Simulation summary

Compound	Symmetry	Case	Theory	Remark	Result	experimental value
RuPdGe	P4/nmm	-1.5% biaxial strain in the (001) plane	GGA-PBE	-	a 3.795 Å; lattice parameter c 6.471 Å; crystallographic density Dx 9.985 g/cm3; average distance from each atom to its closest neighbor 2.478 Å; shortest Ge–X distance (X in the first shell) 2.457 Å; largest Ge–ligand distance in the first coordination shell 2.773 Å	-
FePtNi2	Pmma	-	GGA-PBEsol	-	a 5.235 Å; b lattice parameter 3.540 Å; lattice parameter c 5.162 Å; crystallographic density Dx 12.79 g/cm3; average distance from each atom to its closest neighbor 2.463 Å	-
MgTiInC	P-6m2	-	rev-vdW-DF2	-	density of states within about 0.2 eV of the Fermi energy 0.313 states/eV per atom	-
Y4BiAsO4	C2/m	-	GGA-PBEsol	-	ΔHf -2.8 eV atom⁻¹	-
bixbyite indium oxide	-	-1% equibiaxial strain in (001)	GGA-PBEsol	doubtful	hole effective mass mh* harmonically averaged over directions 7.345 mₑ	-
Mo2S3Se	C2/m	+1.6% biaxial strain in the (100) plane	PBE+D3(BJ)	-	V/N 18 Å³/atom	-
NaMnBi	P4/nmm	-0.75% biaxial strain in the (110) plane	DFT-LDA	-	magnetization M 0.0 Bohr magnetons per atom	-
Li2BiNbO6	P4/m	4 GPa	GGA-PBEsol	-	density of states within about 0.2 eV of the Fermi energy 0.030 states/eV per atom	-
GaAlB2N4	Cm	-1% equibiaxial strain in (100)	MACE-MPA-0 (machine-learned potential)	-	V/N 8 Å³/atom	-
lanthanum ferrite (LaFeO3)	R-3c	without spin polarization	GGA-PBEsol	doubtful	ΔE relative to the FM-initialized calculation 411.2 meV per Fe atom	-
bcc tungsten	-	-	revPBE	-	elastic constant C44 143.8 GPa; νH 0.287; aggregate compressional wave velocity VP 5.134 km s⁻¹; shear sound speed (polycrystalline) 2.808 km s⁻¹; Debye characteristic temperature from elastic data 368.0 K	C44 151 GPa (bcc, single crystal, 298 K), Poisson's ratio 0.28 (polycrystal, 295 K), longitudinal speed of sound 5.22 km/s (ultrasonic), transverse speed of sound 2887 m/s (293 K, annealed), Debye temperature 405 K (calorimetric, low-temperature limit)
TlGaBi2	P-4m2	-	vdW-DF-cx	doubtful	ΔHf 0.0 eV atom⁻¹	-
InScAsCl	R3m	-	rev-vdW-DF2	-	crystallographic density Dx 3.828 g/cm3; average distance from each atom to its closest neighbor 2.634 Å; a 4.061 Å; lattice parameter c 24.62 Å; ⟨dNN⟩ (Sc site, 3-fold coordination) 2.545 Å	-
MgCd3Zn3Se7	R3m	+4.5% biaxial strain in the (0001) plane	PET-OMat-S (machine-learned potential)	-	V/N 28 Å³/atom	-
LiTaNCl	P-6m2	-	PET-OMat-S (machine-learned potential)	without LO-TO splitting	highest phonon wavenumber at q = 0 (without LO–TO splitting) 573 cm⁻¹	-
strontium titanate (SrTiO3)	Amm2	+1% equibiaxial strain in (010)	r²SCAN	-	calculated direct band gap 2.578 eV	unstrained SrTiO3 (cubic perovskite, Pm-3m): smallest direct gap 3.77 eV (single crystal, 300 K, spectroscopic ellipsometry)
BaPbSn2O6	I4mm	on the lattice of BaPbTi2O6	rev-vdW-DF2+U	-	calculated band-gap energy 2.1 eV	-
Ag3Cu2NiSn2	Pm	+4.5% equibiaxial strain in (001)	GGA-PBE	-	calculated band-gap energy 0.0 eV	-
Ti2NF2Cl	Pmmm	-	GGA-PBEsol	-	V/N 13 Å³/atom	-
NaP2BiSe6	P21	(001) in-plane biaxial strain of +1%, no out-of-plane cell relaxation	HSE06@PBE	-	calculated direct band gap 2.607 eV	-
CrMnO4	Cmmm	-	PET-OMat-S (machine-learned potential)	without LO-TO splitting	highest phonon wavenumber at q = 0 (without LO–TO splitting) 668 cm⁻¹	-
GaBP2	P3m1	(0001) in-plane biaxial strain of +2%, no out-of-plane cell relaxation	GGA-PBEsol	-	calculated direct band gap 0.822 eV	-
MgAl2SiO6	P-3m1	+3% equibiaxial strain in (0001)	PET-OMAD-S+D3(BJ) (machine-learned potential)	-	V/N 10 Å³/atom	-
titanite-type MnSi2O5	-	AFM, alternating (001) planes	GGA-PBEsol	-	highest spin magnetic moment among all atomic sites 3.993 Bohr magnetons; energy referenced to the solution from a ferromagnetic initial guess -13.66 meV per Mn atom	-